tetragonal AuIrTi4 (P4/mmm, no. 123)
functional: PBEsol
cell volume per atom: 15.7 Å^3/atom

tetragonal Ru2MgGe2 (I4/mmm, no. 139)
functional: r2SCAN
cell volume per atom: 16.9 Å^3/atom

SrAuAg (P-6m2)
functional: PBEsol
cell volume per atom: 24.8 Å^3/atom

orthorhombic InZn5Zr6 (Immm, no. 71)
functional: r2SCAN
cell volume per atom: 19.0 Å^3/atom

triclinic SrBa7Ge4As8 (P1, no. 1)
functional: PBEsol
cell volume per atom: 29.9 Å^3/atom

Ba5Mg4Ga (P4/mmm)
functional: r2SCAN
cell volume per atom: 40.1 Å^3/atom

monoclinic TaZr3Se7Te (Cm, no. 8)
functional: r2SCAN+D3(BJ)
cell volume per atom: 25.3 Å^3/atom

Zr4Pd4Cu4Ga2AlIn (I-42m)
functional: r2SCAN
cell volume per atom: 16.1 Å^3/atom

cubic Mn4Be3Si3O12S (P-43n, no. 218)
functional: HSE06
remark: not the ground state
cell volume per atom: 12.4 Å^3/atom
measured: volume 12.14 Å³/atom (diffraction)

monoclinic Bi2AgF8 (C2/m, no. 12)
functional: PBEsol
cell volume per atom: 13.6 Å^3/atom

tetragonal PbF3 (I4/mmm, no. 139)
functional: r2SCAN
cell volume per atom: 22.8 Å^3/atom

tetragonal TiCa2GeO6 (I4/m, no. 87)
functional: rigid-ion Morse (force field)
cell volume per atom: 10.9 Å^3/atom